Computed values

SCAN run on Bi2S3, atomically thin sheet, two layers, parallel, S over S finished: conduction band minimum below the vacuum level = 5.29 eV
HSE06@PBE run on Sb2Se2Te, atomically thin sheet, two layers, turned 180°, Se over Se finished: calculated band-gap energy = 0.56 eV
SevenNet-l3i5 (machine-learned potential) run on CoFe6Mn [Amm2] finished: incompressibility = 218 GPa
DFT-PBEsol run on TaVCo6 [Cmmm], 1 + 1 superlattice finished: calculated band-gap energy = 0.00 eV
PET-OMat-S (machine-learned potential) run on millerite (NiS) finished: ΔEf = -0.35 eV/atom; vs expt.: formation enthalpy = -82 kJ/mol, or -0.425 eV/atom (millerite, 298.15 K)
MACE-MPA-0 (machine-learned potential) run on MoZr2HfC2N2 [Cm], 1 + 1 superlattice finished: Voigt–Reuss–Hill shear modulus = 97.19 GPa, modulus of elasticity (Hill average) = 251.2 GPa, frequency of the highest optical mode at Γ in the computed cell = 454.2 cm-1, Poisson's ratio (Voigt–Reuss–Hill average) = 0.292, longitudinal sound velocity vl (polycrystalline) = 6.193 km s⁻¹, aggregate shear-wave velocity VS = 3.354 km s⁻¹
SevenNet-l3i5 (machine-learned potential) run on ZnHgTeSe [R3m] finished: Voigt–Reuss–Hill shear modulus = 13.34 GPa, modulus of elasticity (Hill average) = 35.86 GPa, second-order elastic constant C11 = 56.14 GPa, second-order elastic constant C12 = 27.40 GPa, second-order elastic constant C13 = 26.57 GPa, second-order elastic constant C33 = 73.69 GPa
MACE-MPA-0 (machine-learned potential) run on NbAs [I41md] finished: V/N = 17.5 Å3/atom; vs expt.: volume = 17.39 Å³/atom (diffraction)
DFT (LDA) run on BP, atomically thin sheet, two layers, parallel, B over B finished: calculated band-gap energy = 0.31 eV
DFT-PBEsol run on AlInB2N4 [P3m1], 1 + 1 superlattice finished: orientationally averaged effective hole mass (harmonic average) = 0.852 m_0
DFT-r2SCAN run on NiCoCrTiSb2 [R3m], 1 + 1 superlattice finished: net spin moment = 0.50 μB per atom
DFT-r2SCAN run on Fe2Pt4CuNi [P4/mmm], 1 + 1 superlattice (remark: not the ground state) finished: density of states within about 0.4 eV of the Fermi energy = 0.623 states/eV per atom, DOS spin polarization near EF = -54.43 %, highest spin moment of any atom = 3.461 μ_B
MS2 run on LiNaAs2Se4 [Cm], 1 + 1 superlattice (remark: doubtful) finished: CBM effective mass = 0.14 m_0
DFT-PBE run on Pt2GeSi [Pmn21] finished: ΔEf = -0.56 eV/atom
DFT (LDA) run on Ga2SeS, atomically thin sheet, two layers, turned 180°, S over Ga finished: calculated band-gap energy = 1.69 eV
PET-MAD-S 1.6 (machine-learned potential) run on Y3SiGeF [Pmm2], 1 + 1 superlattice (remark: doubtful: it relaxed to a cell whose proportions differ from the given one's by over 8%) finished: ΔEf = -1.32 eV/atom